DFT results

KLaHf2O6 (space group Amm2, #38) / MACE-MPA-0 (machine-learned potential) / min. optical phonon freq. at Γ (imag. as negative) -30.81 cm^-1
Ag2HgSnSe2Te2 (space group C2, #5) / HSE06 / enthalpy of formation -0.29 eV per atom
Ti3InN (space group Pm-3m), -1.2% biaxial strain in the (111) plane / r²SCAN / V/N 14.6 Å3/atom
ZrNbO4 (space group R-3m, #166), -1% uniaxial strain along [0001] / r²SCAN / strain averaged over the two transverse directions 0.411 %
BaBPO5 (space group P3221) / r²SCAN / unit-cell parameter a 7.125 Å / unit-cell parameter c 6.999 Å / density 4.196 g/cm3 / average nearest-neighbor distance ⟨d_NN⟩ 1.636 Å [experimental value: a = 7.109, c = 6.989 Å (diffraction)]
CuAlSnSe4 (space group I-4, #82) / rVV10 / calculated bandgap energy 0.26 eV [experimental value: CuAlSnSe4 (tetragonal): band gap 1.9 eV]
Ti6CrSb2 (space group Amm2, #38), at 12 GPa / GGA-PBEsol (remark: doubtful: the average over energy may be far from the value at the Fermi level itself, and can even change the other way) / N(E) within ~0.2 eV of E_F 1.060 states/eV per atom
KNiAu3C6N6 (space group P312, #149) / LDA (remark: doubtful: it includes the strain energy of another functional's geometry) / enthalpy of formation 0.27 eV per atom